Computed values

When Li3Sb (Fm-3m) is measured, the volume is 17.64 Å³/atom (diffraction). We ran PBE on β-trilithium antimonide and found that its volume is 18 Å³ per atom. We ran r2SCAN on HfCaS2 [P63/mmc] and found that its volume is 20 Å³ per atom. When Bi2Pb2O4Te [C2/m] is calculated with r²SCAN+rVV10, the density is 9.20 g/cm³, the energy above competing phases is 33 meV/atom and the cohesive energy is 3.91 eV/atom. When Pt2TlSe3 [P-3m1] is calculated with HSE06, the magnetic moment is 0.0 μB per atom. We ran r2SCAN on ordered PtSb1.25As0.75 [R3] and found that its magnetic moment is 0.0 μB per atom. When BiLaOSe2 [P4/nmm] is calculated with HSE06+D3, the calculated least direct gap is 0.92 eV, the density is 7.26 g/cm³ and the energy above competing phases is 3 meV/atom. In the lab, NaOH (P21/m) shows a volume of 10.98 Å³/atom (diffraction). We ran PBE on NaOH [I4/m] and found that its volume is 15 Å³ per atom. We ran r2SCAN on Ta7Mg2H11 [C2] (element: H) and found that its calculated band gap with all the H removed is 0.00 eV. When CoScSi2 [Pnma] is calculated with r2SCAN, the volume is 14 Å³ per atom. When europium oxide fluoride [R-3m] is calculated with the free ion's multiplets, the free f ion's effective moment at 300 K is 3.1 μB. We ran r²SCAN+rVV10 on MnMg3O4 [Pmmn] and found that its density is 3.51 g/cm³ and its cohesive energy is 5.21 eV/atom. We ran r²SCAN+rVV10 on ScCsBr3 [P63/mmc] and found that its formation energy is -1.9 eV per atom. We ran an optimally tuned hybrid (PBE-based, with a spin-orbit correction) on ordered Rb0.5Na0.5GaH2 [P21/m] and found that its calculated excess of the least direct gap over the band gap, by the optimally tuned hybrid is 0.00 eV. When Be2PdTi [P63/mmc] is calculated with r2SCAN, the volume is 12 Å³ per atom. We ran PBE on HgRuPu2 [P4/mmm] and found that its magnetic moment is 1.1 μB per atom. When Y3N2Br3 [C2/m] is calculated with HSE06, the magnetic moment is 0.0 μB per atom. When cubic BaCl2 [Fm-3m] is calculated with r²SCAN0, the calculated band gap is 7.9 eV. We ran r2SCAN on AlNi3Mg2 [R-3m] and found that its magnetic moment is 0.0 μB per atom. We ran r2SCAN on Sn2Pt4HfLu [P63/mmc] and found that its volume is 19 Å³ per atom. We ran HSEsol on YKTe2 [R-3m] and found that its calculated band gap is 1.9 eV. We ran PBE on PbCs2F6 [P-3m1] and found that its magnetic moment is 0.0 μB per atom. We ran r2SCAN on ReWV6 [P4/mmm] and found that its bulk modulus is 237 GPa. We ran r²SCAN+U on CoCuAgF6 [Pc] and found that its magnetic moment is 0.0 μB per atom. When V11Rb6O28 [P1] is calculated with r²SCAN+U, the formation energy is -2.4 eV per atom.